MgFr2F4 [I4/mmm] / r2SCAN+SOC / computed band gap 6.09 eV
MgRb2Cl2I2 [I4/mmm], (100) facet, 10.2 Å thick layer / mBEEF (remark: doubtful: it includes the strain energy of another functional's geometry) / γ_surf 0.19 J m-2
Bi2SnZr6 [P-62m], (10-10) facet, 20.0 Å thick layer / GGA-PBEsol / electronic density of states near the Fermi level (within about 0.2 eV) 0.758 states/eV per atom
Al3Ni2La [P6/mmm], strontium at the lanthanum position, on 1 of 9 sublattice sites / LDA / electronic density of states near the Fermi level (within about 0.4 eV) 0.645 states/eV per atom
ordered LaP0.8Sb0.2 [C2/m], (100) facet, 12.4 Å thick layer / HSE06 (remark: doubtful: it includes the strain energy of another functional's geometry) / γ_surf 1.40 J m-2
GaFe4W2V [Pmmm] / r²SCAN (remark: doubtful) / D_calc 11.16 g/cc / average nearest-neighbor distance 2.555 Å / a-axis lattice constant 2.984 Å / b 4.221 Å / cell length c 8.407 Å / average distance from V to its 8 nearest neighbors 2.555 Å
Al3Ag2 [P-3m1] / HSE06 / computed band gap 0.00 eV
MoZr3N6 [Cmc2_1] / GGA-PBEsol (remark: doubtful) / mh* (harmonic average over directions) 1.764 m₀
AgNi3Co4 [P2/m], neutral vacant cobalt site (next to 4 Ag, 6 Co and 2 Ni), simulation box of 32 atoms / GGA-PBEsol / electronic density of states near the Fermi level (within about 0.4 eV) 1.161 states/eV per atom / spin polarisation in the vicinity of the Fermi level -70.34 % / net μ_spin per cell 33.14 μ_B / largest local magnetic moment (spin contribution) 1.777 μ_B
Zr5C2N3 [I4/mmm], neutral vacant carbon site, 50-atom simulation cell, with respect to the elemental phases / PET-OMat-S (machine-learned potential) / ΔEf 1.48 eV
Hg3BeSe2Te2 [Pmm2] / SCAN0 (remark: doubtful) / computed largest gap near EF 0.665 eV / computed occupied-unoccupied gap 0.665 eV
Bi2RuNaO6 [R3], neutral vacant bismuth site (site 1 of 2), 30-atom simulation cell, with respect to the elemental phases / GGA-PBEsol / ΔEf 3.94 eV
MoHfN2 [Pnma], (100) facet, 5.4 Å thick layer / GGA-PBEsol / computed band gap 0.00 eV
MoTaN [P4/nmm], gold at the molybdenum position, on 1 of 8 sublattice sites / TASK / electronic density of states near the Fermi level (within about 0.4 eV) 0.336 states/eV per atom
TiV2O5 [Cmcm] / GGA-PBEsol (remark: without LO-TO splitting) / highest-frequency Γ mode without LO–TO splitting 644 cm⁻¹
Ga3Ir4Mn [I4/mmm], iron at the manganese position, on 1 of 4 sublattice sites / r²SCAN / electronic density of states near the Fermi level (within about 0.4 eV) 0.219 states/eV per atom / spin polarisation in the vicinity of the Fermi level 30.51 % / net μ_spin per cell 18.5 μ_B / largest local magnetic moment (spin contribution) 3.958 μ_B
CdGa2SnO6 [C2/c], (001) surface, 5.5 Å film / LDA / ionization potential (IP) 6.36 eV
Ni2SrSi2N [I4/mmm], calcium at the strontium position, on 1 of 5 sublattice sites / GGA-PBEsol / electronic density of states near the Fermi level (within about 0.4 eV) 0.344 states/eV per atom
Tl3NaBr4 [Cmmm], tellurium at the bromine position (next to 2 Na and 4 Tl), doped with 12.5% tellurium / r²SCAN / a-axis lattice constant 9.418 Å / b 12.73 Å / cell length c 4.577 Å / mean distance between the dopant and its 6 nearest neighbours 3.250 Å / volumetric strain based on volume per atom -1.424 %
Mg2Si3O8 [C2/m], (110) surface, 4.7 Å film / SevenNet-l3i5 (machine-learned potential) / γ_surf 0.89 J m-2
NaGeCl3 [R3c], neutral vacant germanium site, 30-atom simulation cell, with respect to the elemental phases / mBEEF (remark: doubtful: it includes the strain energy of another functional's geometry) / ΔEf 1.22 eV
Al2AsN [Cm] / GGA-PBEsol / median optical excitation energy 4.600 eV / energy of mixing ΔE_mix (reference states: AlN and AlAs, both in space group P63mc) 195.0 meV/atom
BeRbF3 [P2_12_12_1] / HSE06 / a-axis lattice constant 4.644 Å / b 5.761 Å / cell length c 12.67 Å / D_calc 2.967 g/cc / average nearest-neighbor distance 1.784 Å / shortest interatomic distance 1.512 Å [lab value: a = 4.64 Å (diffraction, on the paper's own axes)]
TlLi3 [Fm-3m], neutral vacant lithium site (next to 4 Li and 4 Tl), supercell size: 32 atoms, chemical potential limit: Li-rich / r²SCAN / ΔEf 0.98 eV